Calculated properties

| Crystal | Space group | Case | Theory | Remark | Result | experiment |
|---|---|---|---|---|---|---|
| gallium monosulfide (GaS) | P63/mmc, No. 194 | initialized in the NiAs-type phase | r2SCAN meta-GGA | - | avg. Fermi velocity vF 7.657 10⁵ m/s | - |
| Tl2CuNiCl6 (thallium copper nickel chloride) | P-3m1, No. 164 | - | GGA-PBEsol | - | magnetization M 0.10 Bohr magnetons per atom | - |
| xenon (Xe) | Im-3m, No. 229 | 4.5 GPa | DFT-LDA | - | volume 38.3 Å³ per atom | - |
| diantimony trisulfide (Sb2S3) | - | 2D form | HSE06@PBE | - | calculated bandgap energy 2.00 eV | - |
| benzene (C6H6) | Pbca, No. 61 | +2.25% (010) biaxial strain, out-of-plane dimension fixed | HSE06+D3(BJ) | doubtful: the cell isn't fully relaxed | calculated bandgap energy 5.53 eV | unstrained C6H6 (Pbca): band gap = 8.0 eV (upper end of the quoted range of measured gaps) |
| C31H16Br2N9 | P-1, No. 2 | - | rVV10 | - | softest optical mode frequency at q = 0 (negative if unstable) 20.56 cm^-1 | - |
| Li3BiSe4 | Cmmm | - | GGA-PBEsol | - | DOS within ~0.2 eV of EF 0.237 states/eV per atom | - |
| Ag5Si3 | C2/m | - | PET-OMAD-S (machine-learned potential) | - | volume 16.6 Å³ per atom | - |
| Ru2PtAl3 intermetallic | Cmmm, No. 65 | - | PBEsol+DMFT | - | largest persistent d-electron local moment in the paramagnet 0.062 μ_B; largest instantaneous d-shell moment m_inst 1.355 μ_B; quasiparticle mass enhancement 1/Z 1.086 | - |
| V5Ir intermetallic | Cmmm, No. 65 | under biaxial strain of -1.5% in the (100) plane | PET-OMAD-S (machine-learned potential) | - | volume 12.8 Å³ per atom | - |
| C11b Ti2Pd | - | - | v2-sregTM | - | DOS within ~0.2 eV of EF 0.633 states/eV per atom; avg. Fermi velocity vF 4.182 10⁵ m/s | - |
| Hf3Zr2WN6 (hafnium zirconium tungsten nitride) | P3m1, No. 156 | - | GGA-PBEsol | without LO-TO splitting | ω_max(Γ) 641 cm^-1 | - |
| SrPd2In intermetallic | Pmmn, No. 59 | - | SevenNet-l3i5 (machine-learned potential) | - | elastic Debye temperature θD 175.7 K | - |
| Hf4Mo3 | C2/m | - | PET-OMat-S (machine-learned potential) | - | incompressibility 139 GPa | - |
| TiCuFeAl intermetallic | F-43m, No. 216 | - | GGA-PBEsol | - | softest optical mode frequency at q = 0 (negative if unstable) 171.1 cm^-1 | - |
| delta-U2Ti | - | - | r2SCAN meta-GGA | - | formation enthalpy -0.11 eV/atom | - |
| Nb2Au intermetallic | C2/m, No. 12 | - | PET-OMat-S (machine-learned potential) | - | incompressibility 156 GPa | - |
| Cu2CrSe4 (copper chromium selenide) | Aem2, No. 39 | - | r2SCAN+rVV10 | - | calculated bandgap energy 0.00 eV | - |
| B6As5Sb | Pm | - | CAM-B3LYP | - | calculated bandgap energy 4.47 eV | - |
| PdSn intermetallic | P21/m, No. 11 | - | PET-OMat-S (machine-learned potential) | - | formation enthalpy -0.46 eV/atom | - |
| germanium diarsenide (GeAs2) | Pa-3, No. 205 | - | r2SCAN meta-GGA | - | volume 20.8 Å³ per atom | - |
| BaZn2Si (barium zinc silicide) | R3m, No. 160 | - | MACE-MPA-0 (machine-learned potential) | - | incompressibility 41 GPa | - |
| Ba2MnMoO6 | P4/mmm | - | HSE06 hybrid DFT | - | formation enthalpy -2.43 eV/atom | - |
| Cr5Mn intermetallic | Cmmm, No. 65 | - | PET-OMat-S (machine-learned potential) | - | formation enthalpy 0.01 eV/atom | - |